Computed values

DFT-r2SCAN gives rubidium lithium indium chloride (Rb2LiInCl6) (No. 166) a mh* (harmonic average over directions) of 1.569 mₑ.
DFT-r2SCAN predicts that the (010) surface of Bi2Sb2S3Te3 (Cm) (4.1 Å film) (remark: doubtful: it includes the strain energy of another functional's geometry) has a specific surface energy of 0.14 J m-2.
DFT (LDA) predicts that a (110)-oriented surface of NaLiSiH6 (No. 216) (10.0 Å film) has a calculated lowest direct band-gap energy E_dir of 1.527 eV.
DFT-PBE predicts that magnesium zinc oxide (Mg3Zn2O5) (No. 166) has a unit-cell edge length a of 3.030 Å and a lattice parameter c of 37.10 Å.
DFT (LDA) predicts that a (010)-oriented surface of sodium lithium sulfide (NaLiS2) (No. 12) (4.6 Å film) (remark: doubtful: it includes the strain energy of another functional's geometry) has a specific surface energy of 0.54 J m-2.
EAM (force field) gives Au3Cu (Pm-3m) an atomic volume of 15.3 Å^3/atom. As measured, it has a volume of 17.07 Å³/atom (diffraction).
DFT-PBEsol predicts that the (001) surface of MnP-type IrSi (Pnma) (12.5 Å film) has a WF of 4.85 eV. In the lab, IrSi (Pnma) shows a work function of 5.08 eV (photoemission in UHV).
DFT-PBE gives the (10-10) surface of cinnabar CdTe (P3121) (17.0 Å film) a VBM depth below vacuum of 4.79 eV. In the lab, CdTe (F-43m) shows an ionisation energy of 5.8 eV.
PET-OMat-S (machine-learned potential) gives the (110) surface of AlSb (F-43m) (10.9 Å film) a specific surface energy of 0.55 J m-2.
PBE+D3(BJ) gives molybdenum vanadium sulfide (Mo3VS8) (No. 25) a density of states within about 0.4 eV of the Fermi energy of 0.243 states/eV per atom.
DFT-PBEsol predicts that a slab model of the (11-20) surface of HfSiC2 (about 10 Å thick (on the ordered crystal's own axes)) has an electron affinity (EA) of 2.99 eV.
DFT-PBEsol predicts that the (110) surface of Co3Pd2 (I4/mmm) (5.5 Å film) has a mean nearest-neighbour (NN) spacing of 2.447 Å, a slab thickness d between the centres of the outermost atoms of 3.838 Å and a shortest nearest-neighbor distance of 2.291 Å.
PBE+D3(BJ) predicts that neutral V_Ta (site 3 of 3) in tantalum niobium sulfide (Ta3NbS8) (No. 25) (24-atom cell) (remark: doubtful) has a density of states within about 0.4 eV of the Fermi energy of 0.609 states/eV per atom.
r2SCANh gives β-KBiS2 a calculated widest gap in the density of states around EF of 2.334 eV and a calculated electronic gap between occupied and empty levels of 2.334 eV. In the lab, it shows an optical gap of 1.55 eV (at room temperature, by diffuse reflectance, on a powder).
DFT-PBE gives Si substituting for Ge in CaGaGe (P63/mmc) (1 in 12) a density of states within about 0.4 eV of the Fermi energy of 0.201 states/eV per atom.
DFT-PBEsol predicts that the (11-20) surface of Bi2TeSe (R-3m) (4.7 Å film) has an electron affinity (EA) of 4.24 eV.
DFT-PBE gives a (010)-oriented surface of hafnium vanadium oxide (HfVO4) (No. 65) (13.3 Å film) a density of states within about 0.2 eV of the Fermi energy of 0.436 states/eV per atom and a highest spin magnetic moment among all atomic sites of 1.132 Bohr magnetons.
DFT-PBEsol predicts that a slab model of the (0001) surface of rhodium silicide (Rh3Si2) (about 10 Å thick) has a unit-cell edge length a of 3.967 Å, a mean nearest-neighbour (NN) spacing of 2.393 Å and a thickness between the outermost atoms of 8.043 Å.
DFT-PBEsol gives Sn_Ga (site 3 of 4) in gallium lead silicide (Ga4PbSi) (No. 160) (6.25% Sn) a density of states within about 0.4 eV of the Fermi energy of 0.432 states/eV per atom.
DFT (LDA) gives a freestanding sheet of Bi4S3Te3 (No. 12) (2 layers) an electron affinity (EA) of 5.10 eV.
PBE+D3(BJ) predicts that the (10-10) surface of wurtzite AlN (P63mc) (10.8 Å film) has a VBM depth below vacuum of 5.63 eV. In experiments on AlN (P63mc), the ionisation energy is 9.5 eV (air-exposed epitaxial film, unchanged after sputter and anneal, synchrotron ARUPS).
DFT-PBE gives a slab model of the (010) surface of Ga3Sn intermetallic (about 8 Å thick (on the ordered crystal's own axes), with Pb for the outermost Sn) a mean nearest-neighbour (NN) spacing of 2.611 Å, a thickness between the outermost atoms of 5.485 Å and a shortest interatomic distance between a substituted site and the remainder of the film of 2.760 Å.
DFT (LDA) gives Li2GaAlO4 (C2/m) a calculated widest gap in the density of states around EF of 4.783 eV and a calculated electronic gap between occupied and empty levels of 4.783 eV.
DFT-PBEsol predicts that Ga_Si (next to 1 C) in Si3CGe2 (No. 156) (1 in 12) has a substitution energy E_sub of 0.42 eV.
WC predicts that the (110) surface of SnP (I4mm) (5.4 Å film) (remark: doubtful) has a density of states within about 0.2 eV of the Fermi energy of 0.407 states/eV per atom.
Stillinger-Weber (force field) predicts that CdHg5Se5S (No. 6) has a bulk modulus K of 54 GPa.
DFT-PBEsol predicts that the (010) surface of Pb5SSe4 (Immm) (12.4 Å film) has an electron affinity (EA) of 3.56 eV.
SevenNet-0 (machine-learned potential) predicts that neutral S_i in cadmium sulfide (CdS) (No. 119) (under -0.5% of biaxial strain in the (001) plane, 32-atom cell, S-rich) has a formation energy of 1.21 eV.
LAK gives the (110) surface of MgV2O6 (C2/m) (9.8 Å film) a VBM depth below vacuum of 7.82 eV.
MACE-MPA-0+D3(BJ) (machine-learned potential) predicts that Ge substituting for Ga (site 1 of 2) in ε-GaTe (P-6m2) (1 in 16) has a substitution energy E_sub of 0.85 eV.
DFT-PBEsol predicts that Bi_Si (site 1 of 3) in Ge3Si3N8 (No. 6) (1 in 6) has a unit-cell edge length a of 7.911 Å, a b-axis lattice constant of 3.068 Å, a lattice parameter c of 7.966 Å, a mean dopant–neighbour distance over the 4 closest atoms of 2.119 Å and a change in average atomic volume of 6.253 %.
DFT-PBEsol predicts that BaSO3 (No. 62) has a mass density of 4.480 g cm⁻³, a mean nearest-neighbour (NN) spacing of 1.774 Å, a unit-cell edge length a of 8.253 Å, a b-axis lattice constant of 5.555 Å, a lattice parameter c of 7.030 Å and an average bond length from Ba to its 9 closest atoms of 2.846 Å. Experiment gives BaSO3 (monoclinic, P21/m) a density of 4.44 g/cm³ (298 K).